DFT results

Ti7Te in Fm-3m was studied in DFT (r2SCAN), where its heat of formation equals -0.13 eV atom⁻¹. Mg3Hg12RuSe16 in Cm was studied in r2SCAN+rVV10, where its heat of formation equals -0.39 eV atom⁻¹. The (010) surface of YNiIn2 in Cmcm (no spin) was studied in DFT (r2SCAN), where its vacuum work function equals 3.23 eV. ordered InSb0.5P0.5 in I-42d was studied in hybrid DFT (HSE06), where its calculated VBM–CBM gap equals 0.75 eV. Ga2AlAsSe3 in Cm was studied in r2SCAN+rVV10, where its shear modulus equals 31 GPa and its Young modulus equals 77 GPa. Within r2SCAN+rVV10, CsYHgTe3 in Cmcm (elements: metals) is found to have a lowest antisite pair formation energy of 1.76 eV. magnesium boron nitride (Mg3BN3) in P6_3/mmc was studied in r2SCAN0, where its magnetic moment equals 0.00 μ_B/atom. Within the Wannier-Mott model (on r2SCAN's masses and permittivity), As2Te2Se in R-3m (remark: by the Wannier-Mott model) is found to have a calculated excitonic binding energy entering the optical bandgap of 0.00 eV. Ca2Cu3O5 in Cmmm was studied in r2SCAN+rVV10, where its theoretical density equals 5.03 g/cm³, its energy above the lowest-energy combination of other phases equals 34 meV/atom and its cohesive energy equals 4.89 eV atom⁻¹. Within r2SCAN+rVV10, Cd2BeTe3 in Cmc2_1 is found to have a heat of formation of -0.48 eV atom⁻¹. Within r2SCAN+rVV10, LiLa2Ge3 in Fmmm is found to have an average volume per atom of 22.9 A^3/atom. Within the study of a defect (r2SCAN+rVV10, against HSE06's band edges), Tl substituting for Sn in ordered Sn0.5Ge0.5Te in Pm is found to have a defect formation energy E_f (E_F at midgap, most favorable chemical potentials) of -0.19 eV and a ΔH_f of the defect at E_F = E_VBM + E_g/2 on its energetically preferred site, in its most favorable growth limit of -0.19 eV. Within DFT (r2SCAN), a Nb5Ni4P4(231) slab in I4/m is found to have a non-dissociative N2 adsorption energy with the r2SCAN functional of -1.28 eV. Sr2Pd2Pt2P3 in I-4m2 was studied in DFT (r2SCAN), where its average volume per atom equals 18.9 A^3/atom. Interstitial N in Zn4TeSe3 in R3m was studied in r2SCAN+rVV10, where its binding energy E_b of one inserted N atom equals -3.33 eV, its relaxation volume Ω_rel of an interstitial nitrogen atom equals 11.1 Å3 and its N-induced change in net cell magnetic moment (one atom added) equals 1 μ_B. When GeTe (Fm-3m) is measured, the volume is 27.16 Å³/atom (diffraction). α-germanium monotelluride (spin-restricted) was studied in r2SCAN+rVV10, where its average volume per atom equals 27.2 A^3/atom.